{"formula": "Ti₂HF", "sg": "P4̄m2, No. 115", "xc": "DFT (PBEsol)", "density of states within about 0.2 eV of the Fermi level [states/eV per atom]": 0.490, "mean Fermi velocity [10⁵ m/s]": 2.339}
{"formula": "beta-tin-type InSb", "sg": "I-4m2", "case": "+0.8% biaxial strain in the (001) plane", "xc": "r2SCAN meta-GGA", "remark": "doubtful", "energy relative to the unstrained cell [meV/atom]": 1.369}
{"formula": "Li2MnO2", "sg": "P-3m1", "xc": "DFT-LDA", "volume [Å³/atom]": 8.9, "measured": "volume 9.38 Å³/atom (diffraction)"}
{"formula": "CdZnCl4", "case": "sheet", "xc": "PW91", "ionization energy [eV]": 7.99}
{"formula": "NbTaLi₂O₆", "sg": "R3, No. 146", "case": "biaxially strained by +1% in the (112̄0) plane", "xc": "DFT (PBE)", "energy relative to the unstrained cell [meV/atom]": 1.393, "mean in-plane stress, positive in tension [GPa]": 2.362}
{"formula": "Bi₂LiNaO₆", "sg": "R3, No. 146", "xc": "rSCAN", "remark": "doubtful: it includes the strain energy of another functional's geometry", "energy of formation [eV/atom]": -1.29}
{"formula": "AlGa₃As₃Sb", "sg": "Cm, No. 8", "case": "uniaxial strain ∥ [001]: +0.8%", "xc": "r2SCAN meta-GGA", "volume [Å³/atom]": 24.4}
{"formula": "GaInN₂", "sg": "Cm, No. 8", "case": "uniaxial strain ∥ [001]: +3%", "xc": "PBE0@PBE", "calculated smallest direct gap [eV]": 2.081, "measured": "In0.5Ga0.5N (alloy, wurtzite, P63mc): band gap 1.75 eV (film, 295 K, optical absorption)"}